DFT results

PBE predicts that Hf2BO (R-3m) has a mean atomic volume of 13.0 A^3/atom.
PBE predicts that chalcopyrite BeSiAs2 (I-42d) has a mean atomic volume of 19.4 A^3/atom.
PBEsol gives Cd3Ga2Ge3C2 (P-6m2) (P = 3 GPa) a mean atomic volume of 18.0 A^3/atom.
LDA predicts that zinc metavanadate (C2) (P = 5 GPa) has a mean atomic volume of 10.0 A^3/atom. When ZnV2O6 (C2) at ambient pressure is measured, the volume is 11.07 Å³/atom (diffraction).
MACE-MPA-0 (machine-learned potential) predicts that zinc telluride (P6_422) has a mean atomic volume of 26.6 A^3/atom. Experiment gives ZnTe (F-43m) a volume of 28.08 Å³/atom (diffraction).
MACE-MPA-0 (machine-learned potential) gives Fe2Pt3Ni3 (Cmmm) (at 10 GPa) a mean atomic volume of 12.7 A^3/atom.
revPBE gives rhodium aluminide (P-6m2) a mean atomic volume of 14.5 A^3/atom.
PBEsol gives K2AgF3 (P-3m1) a mean atomic volume of 17.1 A^3/atom.
MACE-MPA-0 (machine-learned potential) predicts that ilmenite-type lithium tantalate (R-3) has a mean atomic volume of 11.6 A^3/atom. Experiment gives LiTaO3 (R3c) a volume of 10.57 Å³/atom (293 K, diffraction).
PET-OMAD-S (machine-learned potential) predicts that Ga5BN4Sb2 (P3m1) has a mean atomic volume of 14.9 A^3/atom.
PBEsol gives 3R-CuRhO2 a mean atomic volume of 11.7 A^3/atom. As measured, it has a volume of 11.71 Å³/atom (diffraction).
SevenNet-l3i5 (machine-learned potential) gives CdSc2SnO6 (P-6m2) a mean atomic volume of 13.6 A^3/atom.
MACE-MPA-0 (machine-learned potential) predicts that MgCd2ZnO4 (Pm) (ε_[001] = +2%, uniaxial) has a mean atomic volume of 14.4 A^3/atom.
PET-OMat-S (machine-learned potential) gives In3Ga2Al2P7 (R3m) a mean atomic volume of 23.2 A^3/atom.
PBE predicts that SnGe (Fm-3m) has a mean atomic volume of 24.4 A^3/atom.
PBEsol gives Ta2Nb3C5 (Immm) (ε_[100] = -0.75%, uniaxial) a mean atomic volume of 10.9 A^3/atom.
PBEsol gives HfNbCN (P3m1) a mean atomic volume of 11.5 A^3/atom.
MACE-MPA-0+D3(BJ) (machine-learned potential) gives Mg3Zn5O8 (P3m1) (under biaxial strain of -1% in the (11-20) plane) a mean atomic volume of 11.9 A^3/atom.
revPBE predicts that NaLaVO4 (I4mm) (spins ferromagnetic) has a mean atomic volume of 13.0 A^3/atom.
r2SCAN predicts that Ba2HfZrO6 (P4/mmm) has a mean atomic volume of 14.7 A^3/atom.
PBEsol gives perovskite magnesium metagermanate (Pnma) (ε_[001] = -1.5%, uniaxial) a mean atomic volume of 9.2 A^3/atom. In the lab, unstrained MgGeO3 (C2/c) shows a volume of 10.88 Å³/atom (293 K, diffraction).
SCAN gives ScAgSTe (Pmm2) a mean atomic volume of 23.3 A^3/atom.
PBEsol gives RuCo2NiSi8 (R3m) a mean atomic volume of 13.1 A^3/atom.
PBE predicts that orthorhombic ZnSiN2 (Pna21) has a mean atomic volume of 10.6 A^3/atom.
PET-MAD-S 1.6 (machine-learned potential) gives PtNi3Si4 (Pmc2_1) (under biaxial strain of -3% in the (001) plane) a mean atomic volume of 12.4 A^3/atom.
PBE gives zinc-blende lead telluride a mean atomic volume of 49.0 A^3/atom. In the lab, PbTe (Fm-3m) shows a volume of 33.90 Å³/atom (diffraction).
MACE-MPA-0 (machine-learned potential) gives copper indium oxide (P3m1) (P = 4 GPa) a mean atomic volume of 13.7 A^3/atom. Experiment gives CuInO2 (R-3m) at ambient pressure a volume of 13.60 Å³/atom (diffraction).
PET-OMAD-S (machine-learned potential) predicts that AsTe (Fm-3m) has a mean atomic volume of 24.9 A^3/atom.
PBEsol gives TiTa (Cmmm) (+2% biaxial strain in the (001) plane) a mean atomic volume of 17.2 A^3/atom.
MEAM (force field) gives CoPd (Pmmn) (+1.5% biaxial strain in the (010) plane) (remark: doubtful: it relaxed to a cell whose proportions differ from the given one's by over 8%) a mean atomic volume of 13.3 A^3/atom.
rigid-ion Morse (force field) gives Ti3SnO8 (C2/m) (under biaxial strain of +1.2% in the (001) plane) a mean atomic volume of 11.0 A^3/atom.
LDA predicts that Hf2Zr2Ti3N7 (R3m) (under biaxial strain of +0.75% in the (0001) plane) has a mean atomic volume of 10.5 A^3/atom.